Simulation summary

[r²SCAN] ordered Sc0.75Al0.25N (Cmmm): cell volume per atom = 10.7 Å³/atom
[HSE] NiY2GeO6 (R-3): heat of formation = -2.67 eV atom⁻¹
[GGA-PBEsol] Pt2CuGa (P4/mmm): lowest optical phonon frequency at Γ (imaginary shown as negative) = 85.41 cm^-1
[HSE] ZrMoZn4 (F-43m), +1% equibiaxial strain in (111): cell volume per atom = 15.4 Å³/atom
[LDA] Sc3C2 (P-3m1): electronic density of states near the Fermi level (within about 0.2 eV) = 0.514 states/eV per atom
[MACE-MPA-0 (machine-learned potential)] MoCuAl (Imma) (remark: without LO-TO splitting): highest phonon wavenumber at q = 0 (without LO–TO splitting) = 429 cm^-1
[r²SCAN] Ti4RuPtSi4 (C2/m): mean interatomic distance between ruthenium and its 4 nearest neighbouring atoms = 2.345 Å, mean interatomic distance between platinum and its 4 nearest neighbouring atoms = 2.376 Å
[PBEsol0] BeCdSeTe (Pmm2), uniaxial strain ∥ [001]: +1.5%: calculated E_g = 2.35 eV
[SOGGA11] Zr8CuRuRh2 (I4/mmm): calculated E_g = 0.00 eV
[LDA] Zr3In2Al (P4/mmm): heat of formation = -0.45 eV atom⁻¹
[r²SCAN] CdGeAsP (I212121): maximum zone-centre vibrational frequency of the computational cell = 354.9 cm^-1, mixing enthalpy with respect to I-42d CdGeP2 and I-42d CdGeAs2 = 5.783 meV atom⁻¹
[r²SCAN] LaCu3Al2 (P6/mmm): cell volume per atom = 16.8 Å³/atom
[MS2] ordered Ba0.25Sr0.75Te (Pm-3m): cell volume per atom = 39.1 Å³/atom
[HISS] Na2MoBr6 (R-3), -4.5% uniaxial strain along [11-20]: total magnetic moment per atom = 0.22 Bohr magnetons per atom
[HSE12s+SOC] TaCu (P-6m2): calculated E_g = 0.00 eV
[r²SCAN] Cs2Y2S3Te (P3m1), -1.5% equibiaxial strain in (0001): cell volume per atom = 30.8 Å³/atom
[PBEsol+D3(BJ)] AlOCl (Pmmn): cell volume per atom = 14.2 Å³/atom; vs measured: volume = 16.71 Å³/atom (diffraction)
[GGA-PBEsol] CsLiZnTe2 (I-4m2) (remark: without LO-TO splitting): highest phonon wavenumber at q = 0 (without LO–TO splitting) = 333 cm^-1
[GGA-PBEsol] Hg4SSe2Te (Pmm2): heat of formation = -0.18 eV atom⁻¹
[PET-OMat-S (machine-learned potential)] TiTaWAl (P4mm): bulk modulus = 166 GPa
[revTPSS] monoclinic ZrO2 (P21/c): calculated E_g = 3.73 eV; vs measured: band gap = 5.5 eV
[r2SCAN+D3(BJ)] RbKNaF3 (Imm2): mean high-frequency relative permittivity = 1.914, orientationally averaged refractive index in the long-wavelength limit = 1.384
[rev-vdW-DF2] Zr3PtS3Se5 (P3m1) (remark: doubtful: it includes the strain energy of another functional's geometry): heat of formation = -1.21 eV atom⁻¹
[LDA] As2SSe2 (R-3m), -2.25% biaxial strain in the (0001) plane: strain energy E_s = 9.615 meV atom⁻¹, mean in-plane stress σ_∥ (positive = tensile) = -3.365 GPa